Simulation summary

According to vdW-DF-C09, the (110) face of Sr4AuGa [P4/mmm, tetragonal] (10.9 Å film) has a work function of 1.62 eV.
Measurements on undoped YVO4 (I41/amd) find a band gap of 3.78 eV (optical absorption). According to GW (G0W0@r²SCAN), H substituting for O in scheelite-type YVO4 [I41/a] (6.25% H) (remark: doubtful) has a calculated widest gap near the Fermi level of 2.495 eV.
At the PET-OMat-S (machine-learned potential) level, MoWRh6Al4 [I4/mmm] shows a shear modulus (Hill average) of 124.2 GPa, a Young's modulus (Hill average) of 313.5 GPa, a highest zone-centre vibration of the computed cell of 367.3 cm⁻¹, an energy of mixing from WRh3Al2 and MoRh3Al2 in the P4/mmm structure of -1.717 meV/atom, a Poisson's ratio (Hill average) of 0.262 and a longitudinal speed of sound in a polycrystal of 6.207 km/s.
At the HSE06+D3 level, a sheet of HfSn3S5Se3 [Pm, monoclinic] (2 layers) (remark: doubtful) shows an ionization potential of 6.58 eV.